Simulation summary

Crystal, Space group, Case, Method, Remark, Result, lab value
cubic spinel CdIn2O4, -, -, r2SCAN, -, calculated smallest direct gap 1.645 eV, -
Mg2TiSiO6, R3, -, PBEsol, -, hole mass (harmonic mean over directions) 1.704 m_e; shear modulus (Hill average) 100.9 GPa; Young's modulus (Hill average) 255.9 GPa; elastic constant C11 370.2 GPa; elastic constant C12 152.0 GPa, -
Fe4CoPtNi2, P4/mmm, -, EAM (force field), doubtful: it relaxed to a cell whose proportions differ from the given one's by over 8%, bulk modulus 187 GPa, -
Sn4S3Se, -, "free-standing 2D crystal, isotropic in-plane strain of +1.5%", MACE-MPA-0 (machine-learned potential), -, "energy relative to the unstrained cell 2.873 meV/atom; mean in-plane stress, positive in tension 1.302 N/m", -
Ti, Im-3m, -, LAK, -, volume 18.2 Å³/atom, "volume 17.68 Å³/atom (298 K, diffraction)"
Li16Nb2N8O, R-3, +1.6% isotropic strain within the (0001) plane, PBE, -, "energy relative to the unstrained cell 2.114 meV/atom; mean in-plane stress, positive in tension 2.393 GPa", -
W3MoS2Se6, Pm, [010] axis strained uniaxially by +4.5%, PBE+D3(BJ), -, lattice constant a 5.564 Å; lattice constant b 3.390 Å; lattice constant c 12.54 Å; density 8.322 g/cm³; mean distance to the nearest neighbour 2.464 Å; shortest distance from Mo to its first shell of neighbours 2.398 Å, -
HfZrVO6, P3m1, -, PBE, doubtful: it includes the strain energy of another functional's geometry, energy of formation -2.87 eV/atom, -